DFT results

formula; symmetry; case; observed; method; remark; calculated direct band gap [eV]
CuGaW2O8; P2; -; -; PW91; -; 0.530
Al2SSe2; P3m1; at 3 GPa; -; GW (G₀W₀@PBE); -; 2.123
CdS; F-43m; at the lattice parameters of CdSe; unstrained CdS (sphalerite, F-43m): band gap 2.42 eV (298 K); HSE06@PBE; -; 1.690
wurtzite CdO; -; -; CdO (Fm-3m): smallest direct gap 2.3 eV (approximate); HSEsol; -; 1.004
4H-ZnS; P6_3mc; -; band gap 3.85 eV (4H); HSE06@PBE; -; 3.354
cubic Na3SbS4; -; -; -; PBEsol+D3; -; 1.869
SbAlN2; Cm; -; -; HSE06@PBE; -; 2.222
Cd2MgSeTe2; P3m1; -; -; HSE06; -; 1.349
ordered Hf0.5Zr0.5S2; P-3m1; -0.8% uniaxial deformation along [1-100]; -; GW (G₀W₀@PBE); -; 2.372
AlB5As6; Pm; -; -; LDA; -; 0.579
Cs2SnGeI6; P4/m; -1% uniaxial deformation along [001]; Cs2SnGeI6 (alloy, R3m): band gap 1.5 eV (film, optical absorption); LAK; -; 0.585
vacancy-ordered double perovskite Cs2SnCl6; -; -; optical gap 4.66 eV (diffuse reflectance); AM05; -; 2.825
CuPt-ordered Ga0.5Al0.5As; R3m; -; -; PBEsol0; doubtful: the k-mesh, or the interpolation on it, may be too coarse; 2.254
In9Ga3Se6TeS5; P31m; -1% (0001) biaxial strain; -; PBE+D3(BJ); -; 0.766
InGaAl3As5; R3m; +0.75% (0001) biaxial strain; -; optB88-vdW; -; 0.196
ZrSi2O6; C2; -; -; GW (G₀W₀@PBE); -; 7.670